First-principles data

formula; symmetry; system; method; remark; result; expt.
PdNi2Al3; P4/mmm; -; DFT-PBEsol; -; "D(E) averaged from about 0.2 eV below to about 0.2 eV above EF 0.388 states/eV per atom; direction-averaged Drude plasma frequency 6.974 eV; intraband plasma energy for polarisation parallel to the basal plane 7.178 eV; c-axis Drude plasma frequency 6.548 eV; ρ × λ (directional average) 8.063 10⁻¹⁶ Ω m²; in-plane ρ0 × λ (⊥ c) 7.485 10⁻¹⁶ Ω m²"; -
Al2PdRu; Fm-3m, #225; -; DFT (LDA); -; "D(E) averaged from about 0.2 eV below to about 0.2 eV above EF 0.344 states/eV per atom; Fermi velocity averaged over the Fermi surface 5.075 10⁵ m/s"; -
RuRhPtAl3; Amm2; +3% biaxial strain in the (001) plane, other dimensions held; vdW-DF-cx; -; D(E) averaged from about 0.2 eV below to about 0.2 eV above EF 0.247 states/eV per atom; -
Fe3Ge; Fm-3m, #225; -2.4% strain applied along the [111] axis; DFT-HSE06; -; "D(E) averaged from about 0.2 eV below to about 0.2 eV above EF 0.364 states/eV per atom; spin polarization P close to the Fermi level -37.18 %; maximum local spin moment 2.969 μ_B; strain energy -43.57 meV/atom; uniaxial stress (tension positive) 0.420 GPa"; unstrained Fe3Ge (Pm-3m): ordered moment 2.2 μB (for Fe, by magnetisation measurements)
C2V2Zr; R-3m, #166; -; DFT (LDA); -; D(E) averaged from about 0.2 eV below to about 0.2 eV above EF 0.454 states/eV per atom; -
Al3Hf2Zr; Cmmm, #65; in the Hf2ZrIn3 lattice; HISS; -; D(E) averaged from about 0.2 eV below to about 0.2 eV above EF 0.545 states/eV per atom; -
AgCd; P4/nmm, #129; -; vdW-DF3-opt1; -; "D(E) averaged from about 0.2 eV below to about 0.2 eV above EF 0.254 states/eV per atom; Fermi velocity averaged over the Fermi surface 12.78 10⁵ m/s"; -
Hf2SnTa; Cmcm, #63; -; MS0; -; D(E) averaged from about 0.2 eV below to about 0.2 eV above EF 0.738 states/eV per atom; -
MgMoRh2; P4/mmm; -; WC; -; D(E) averaged from about 0.2 eV below to about 0.2 eV above EF 0.699 states/eV per atom; -
Ag2Al3Ta; P4mm, #99; -; optB88-vdW; -; D(E) averaged from about 0.2 eV below to about 0.2 eV above EF 0.458 states/eV per atom; -
B4FeW; Immm, #71; -; DFT-HSE06; -; "D(E) averaged from about 0.2 eV below to about 0.2 eV above EF 0.239 states/eV per atom; spin polarization P close to the Fermi level -27.87 %; maximum local spin moment 3.559 μ_B"; -
Ru2O3; R-3c; -; DFT-r2SCAN; -; D(E) averaged from about 0.2 eV below to about 0.2 eV above EF 0.428 states/eV per atom; -
AgGa2Pt2; P-3m1, #164; in the Pt2ZnGa2 lattice; DFT-HSE06; -; D(E) averaged from about 0.2 eV below to about 0.2 eV above EF 0.292 states/eV per atom; -
Al5IrLa; P4/mmm, #123; -; r2SCAN+SOC; -; D(E) averaged from about 0.2 eV below to about 0.2 eV above EF 0.235 states/eV per atom; -
Al4YZr; F-43m, #216; -; AM05; -; D(E) averaged from about 0.2 eV below to about 0.2 eV above EF 0.367 states/eV per atom; -
AlAsB3P3; Amm2, #38; -; GFN1-xTB (tight binding); -; D(E) averaged from about 0.2 eV below to about 0.2 eV above EF 0.008 states/eV per atom; -
AlHfIr2; Fm-3m, #225; -; SOGGA11; -; "D(E) averaged from about 0.2 eV below to about 0.2 eV above EF 0.882 states/eV per atom; Fermi velocity averaged over the Fermi surface 3.226 10⁵ m/s; direction-averaged Drude plasma frequency 4.875 eV; ρ × λ (directional average) 8.251 10⁻¹⁶ Ω m²"; -
AgPdTi2; P4/mmm, #123; -; DFT-PBEsol; doubtful; D(E) averaged from about 0.2 eV below to about 0.2 eV above EF 1.168 states/eV per atom; -
In4NiPd2; R-3m, #166; -; rMS-RPBEl; -; D(E) averaged from about 0.2 eV below to about 0.2 eV above EF 0.504 states/eV per atom; -
rock-salt hafnium nitride; -; applied [110]–[001] shear of +3.6%; DFT-r2SCAN; -; "D(E) averaged from about 0.2 eV below to about 0.2 eV above EF 0.291 states/eV per atom; Fermi velocity averaged over the Fermi surface 11.10 10⁵ m/s; direction-averaged Drude plasma frequency 9.240 eV; ρ × λ (directional average) 6.743 10⁻¹⁶ Ω m²; strain energy 5.483 meV/atom; shear stress component 4.266 GPa"; HfN (Fm-3m): plasma energy 8.09 eV (film, 295 K, Drude-Lorentz fit to published optical spectra)
ordered W0.625Mo0.375; P-4m2, #115; -; r2SCAN+SOC; doubtful; D(E) averaged from about 0.2 eV below to about 0.2 eV above EF 0.392 states/eV per atom; -
Y2PdNiAl4; Amm2; on the lattice of Y2PdAuAl4; LAK; -; D(E) averaged from about 0.2 eV below to about 0.2 eV above EF 0.453 states/eV per atom; -
Ga3TiV2; Cmmm, #65; -; DFT (LDA); -; D(E) averaged from about 0.2 eV below to about 0.2 eV above EF 0.511 states/eV per atom; -
AgRh2Y3; P4/mmm, #123; -; DFT-r2SCAN; doubtful; D(E) averaged from about 0.2 eV below to about 0.2 eV above EF 0.707 states/eV per atom; -
CaS2Sc; P63/mmc, #194; -; LDA+SOC; -; D(E) averaged from about 0.2 eV below to about 0.2 eV above EF 0.441 states/eV per atom; -
GeNb2; P-62m, #189; -; r2SCAN+SOC; -; D(E) averaged from about 0.2 eV below to about 0.2 eV above EF 0.898 states/eV per atom; -
Au2ReTi3; P4/mmm, #123; -; DFT (LDA); -; "D(E) averaged from about 0.2 eV below to about 0.2 eV above EF 0.928 states/eV per atom; maximum local spin moment 0.000 μ_B"; -
NbWSSe3; P3m1; +1.6% biaxial strain in the (0001) plane, other dimensions held; DFT (LDA); -; D(E) averaged from about 0.2 eV below to about 0.2 eV above EF 0.529 states/eV per atom; -
Ge2SrZn2; P-3m1, #164; -; DFT (LDA); -; D(E) averaged from about 0.2 eV below to about 0.2 eV above EF 0.524 states/eV per atom; -
TaO (tantalum monoxide); Fm-3m, #225; in the TaC lattice; DFT-r2SCAN; -; "D(E) averaged from about 0.2 eV below to about 0.2 eV above EF 0.606 states/eV per atom; Fermi velocity averaged over the Fermi surface 8.325 10⁵ m/s"; -
InOSr3; Pm-3m, #221; -; DFT-HSE06; -; D(E) averaged from about 0.2 eV below to about 0.2 eV above EF 0.675 states/eV per atom; -
MoNbPtTi; F-43m, #216; in the TiNbMoCo lattice; DFT-PBEsol; -; "D(E) averaged from about 0.2 eV below to about 0.2 eV above EF 0.840 states/eV per atom; Fermi velocity averaged over the Fermi surface 3.716 10⁵ m/s"; -